Calculated properties

* NaBiS2 (sodium bismuth sulfide) (R-3m), biaxially strained by +1.6% in the (0001) plane: r2SCAN+D3(BJ) V/N 23.8 Å³ per atom
* W4GeC3 (P-43m): GGA-PBEsol V/N 15.0 Å³ per atom
* ordered Mg0.5Hg0.5Se (R3m): DFT-LDA V/N 26.4 Å³ per atom
* ordered Ta0.5Nb0.5N (P-6): GGA-PBEsol V/N 11.2 Å³ per atom
* KLaHfTiO6 (F-43m): GGA-PBEsol V/N 12.6 Å³ per atom
* CuSe (copper selenide) (P63/mmc): PBE+D3(BJ) V/N 16.4 Å³ per atom
* Cd2ZnSe3 (cadmium zinc selenide) (I-4m2): Stillinger-Weber (force field) V/N 25.9 Å³ per atom
* NaFeMnO4 (sodium iron manganese oxide) (Imma), under uniaxial strain of +1.5% in the [001] direction: LAK (remark: doubtful: the cell may not be fully relaxed) V/N 11.3 Å³ per atom
* 2H-Si0.5Ge0.5, biaxially strained by -2.4% in the (11-20) plane: PET-OMAD-S (machine-learned potential) V/N 20.5 Å³ per atom
* MgZn2S2Se (P3m1): LAK V/N 22.2 Å³ per atom
* B1 PbTe: LAK V/N 37.5 Å³ per atom [experimental value: volume 33.60 Å³/atom (diffraction)]
* WMo2Si6 (tungsten molybdenum silicide) (C222), under uniaxial strain of +0.8% in the [010] direction: PET-OMAD-S+D3(BJ) (machine-learned potential) V/N 12.9 Å³ per atom